First-principles data

* Cd3Zn2S2Te3 (space group R3m, #160): PBEsol calculated energy band gap 0.00 eV
* Re2SSeTe2 (space group P-1): HISS calculated energy band gap 1.27 eV
* Co-Ni compound CoNi5 (space group P-6m2, #187), (11-20) surface, 6.1 Å film: HSE06 calculated energy band gap 0.00 eV
* lanthanum bismuth oxide (LaBiO3) (space group Pnma, #62), (100) surface, 6.5 Å film: HSE06 calculated energy band gap 3.51 eV
* hafnium nickel silicide (HfNi2Si2) (space group P4/nmm, #129): HSE06 calculated energy band gap 0.00 eV
* InHBr (space group C2/m, #12), (010) surface, 13.1 Å film: TM calculated energy band gap 2.18 eV
* ZnGa4As4S (space group R3m), (11-20) surface, 4.0 Å film: HSE06 calculated energy band gap 2.37 eV
* WSiO4 (space group I-4m2, #119): SOGGA11 calculated energy band gap 0.00 eV
* CrSeI (space group P21/m, #11): HSE12s calculated energy band gap 1.42 eV
* Ba4MgCd3 (space group Im-3m): HSE06 calculated energy band gap 0.00 eV
* RbSbF3Br (space group P-1, #2), (010) surface, 6.8 Å film: HSE06 calculated energy band gap 5.05 eV
* HfPd8Al2 (space group Immm), (001) surface, 6.1 Å film: HSE06 calculated energy band gap 0.00 eV
* Al5As3Sb2 (space group R3m, #160): HSE06 calculated energy band gap 1.33 eV
* Ta7NbC4 (space group Pm): LAK calculated energy band gap 0.00 eV
* cesium gold hydride (Cs2AuH5) (space group I4mm, #107): HSEsol calculated energy band gap 2.26 eV
* Y2RhGa3, (10-10) film, about 14 Å thick (on the ordered crystal's own axes), with Pb for the outermost Ga: PBEsol calculated energy band gap 0.00 eV
* Bi2SSeI2 (space group Pm, #6), 2D slab, 2 layers: HSE06+D3 calculated energy band gap 2.10 eV
* titanium manganese silicide (Ti2Mn3Si) (space group P63/mmc, #194): HSE06 calculated energy band gap 0.00 eV
* magnesium indium nitride (Mg4In2N) (space group I41/amd, #141): r2SCAN calculated energy band gap 0.00 eV
* Hf3Sc3Mn2Ru4 (space group I4/mmm): PBEsol+DMFT calculated energy band gap 0.00 eV
* BaSrNCl (space group R3m), (11-20) surface, 11.8 Å film: HSE12s calculated energy band gap 1.62 eV
* AgSbSe (space group Pnma), (010) surface, 6.4 Å film: HISS+SOC calculated energy band gap 1.50 eV
* indium sulfide (In2S3) (space group Cc, #9): HSE03 calculated energy band gap 2.45 eV [experiment: In2S3 (I41/amd): band gap = 2.12 eV (powder, optical characterisation)]
* niobium cobalt boride (NbCoB2) (space group Pnma, #62), (010) surface, 7.9 Å film: r2SCAN calculated energy band gap 0.00 eV
* Pt-Ni-Ga compound Pt2Ni8Ga (space group C2/m, #12): mTASK calculated energy band gap 0.00 eV
* barium calcium oxide (BaCaO2) (space group P-6m2, #187): r2SCAN calculated energy band gap 3.12 eV
* Ir-Co-Al compound Ir2CoAl, (11-20)-oriented slab, about 8 Å thick, with Cu for the outermost Al: HSE06 calculated energy band gap 0.00 eV
* Rh2CoSe6 (space group C2/m): r2SCAN calculated energy band gap 0.00 eV
* zirconium selenide (Zr2Se) (space group P63/mmc, #194), (11-20) surface, 5.2 Å film: PBEsol calculated energy band gap 0.00 eV
* barium palladium telluride (BaPdTe) (space group I41md, #109): PBEsol calculated energy band gap 0.34 eV
* CoPd2 (space group I4/mmm), (001) surface, 11.1 Å film: PBEsol+DMFT calculated energy band gap 0.00 eV
* V-Mo compound V3Mo2 (space group R-3m, #166), (11-20) surface, 6.3 Å film: LDA calculated energy band gap 0.00 eV